DFT results

PBEsol gives MgCu2SnSe4 in P-42m a mean atomic volume of 23.6 Å³/atom.

r2SCAN gives Sr2PdZnN in P4/mmm a mean atomic volume of 21.5 Å³/atom.

In experiments on CsCdCl3 (Pm-3m), the volume is 28.12 Å³/atom (diffraction). PBEsol gives cubic perovskite CsCdCl3 a mean atomic volume of 28.3 Å³/atom.

HISS predicts that Ga4AlAs3N2 in C2 (at 12 GPa) has a mean atomic volume of 15.5 Å³/atom.

PBEsol gives ZnHfN2 in I41/amd a mean atomic volume of 11.1 Å³/atom.

AM05 predicts that MgTi2Pt2 in Immm has a mean atomic volume of 16.5 Å³/atom.

As measured, unstrained InGaO3 (P63/mmc) has a volume of 11.42 Å³/atom (diffraction). rVV10 predicts that InGaO3 in Cmc21 (+0.75% uniaxial strain along [100]) has a mean atomic volume of 12.9 Å³/atom.

r2SCAN+rVV10+SOC gives MoWTe4 in P-6m2 (1 + 1 superlattice) a mean atomic volume of 25.7 Å³/atom.

PBEsol gives BaCu2 in P6/mmm a mean atomic volume of 23.4 Å³/atom.

PET-OMAD-S (machine-learned potential) gives LaRhSn3 in I4mm a mean atomic volume of 24.3 Å³/atom.

When unstrained CaMoO4 (I41/a) is measured, the volume is 12.99 Å³/atom (298 K, diffraction). PBEsol predicts that powellite (CaMoO4) (-0.5% biaxial strain in the (110) plane) has a mean atomic volume of 12.7 Å³/atom.

PBEsol predicts that Zn3CdC4N8 in R-3m has a mean atomic volume of 11.1 Å³/atom.

Experimentally, YVO4 (I41/amd) at ambient pressure has a volume of 13.28 Å³/atom (diffraction). PBEsol predicts that wakefieldite (YVO4) (at 1.5 GPa) has a mean atomic volume of 13.0 Å³/atom.

PBEsol predicts that SrTiNiAs2 in I-4m2 has a mean atomic volume of 19.5 Å³/atom.

PET-OMAD-S (machine-learned potential) gives Cd3BeSeTe3 in R3m a mean atomic volume of 29.5 Å³/atom.

HISS+SOC predicts that BaSrZnCd3Al2Si2 in P1 has a mean atomic volume of 23.0 Å³/atom.

HSE06 predicts that Sr3Ga2Se6 in I4/mmm has a mean atomic volume of 27.6 Å³/atom.

PET-MAD-S 1.6 (machine-learned potential) predicts that Mo2WSi6 in C222 has a mean atomic volume of 13.3 Å³/atom.

r2SCAN gives YSc2GaN4 in Cmmm (-2.4% biaxial strain in the (001) plane) a mean atomic volume of 11.4 Å³/atom.

In experiments on unstrained LaAlO3 (R-3c), the volume is 11.05 Å³/atom (diffraction). PET-OMat-S (machine-learned potential) gives rhombohedral LaAlO3 in R-3c (+1.2% uniaxial strain along [1-100]) a mean atomic volume of 11.2 Å³/atom.

LDA gives KHg2InSe4 in I222 (remark: doubtful: it relaxed to a cell whose proportions differ from the given one's by over 8%) a mean atomic volume of 28.2 Å³/atom.

LDA predicts that Sc3Se2S in Immm (+2% uniaxial strain along [001]) has a mean atomic volume of 18.7 Å³/atom.

r2SCAN+D3(BJ)-ATM predicts that Na2In2Se3Te in C2 has a mean atomic volume of 31.3 Å³/atom.

r2SCAN gives CaPbTi2O6 in P4mm a mean atomic volume of 12.3 Å³/atom.